DFT results

Experimentally, GaAl3N4 (alloy, P63mc) has a band gap of 5.2 eV (film, doped, 295 K, photoluminescence). Within GW (G0W0@PBE), GaAl3N4 [P-43m] is found to have a calculated direct gap E<sub>g</sub>,dir of 4.759 eV.